{"compound": "cubic MgLi₆Cl₈", "space_group": "Fm3̄m", "method": "LDA", "formation energy per atom [eV per atom]": -2.04}
{"compound": "tetragonal NiCo₅Mo₂Ti₂", "space_group": "P4/mmm", "method": "SevenNet-0 (machine-learned potential)", "formation energy per atom [eV per atom]": -0.15}
{"compound": "trigonal Al₂LuYO₆", "space_group": "P3̄m1", "method": "r²SCANh", "calculated electronic band gap [eV]": 5.00}
{"compound": "rhombohedral LiAsF₆", "space_group": "R3̄", "system": "-1.6% biaxial strain in the (0001) plane", "measured": "unstrained LiAsF6 (R-3): a = 5.016, c = 13.028 Å (powder XRD)", "method": "r2SCAN", "c-axis length [angstrom]": 13.15, "⟨dNN⟩ [angstrom]": 1.775, "shortest As–X distance (X in the first shell) [angstrom]": 1.743, "longest As bond length in the first coordination shell [angstrom]": 1.743, "out-of-plane strain ε⊥ for the (0001) orientation [%]": 0.844}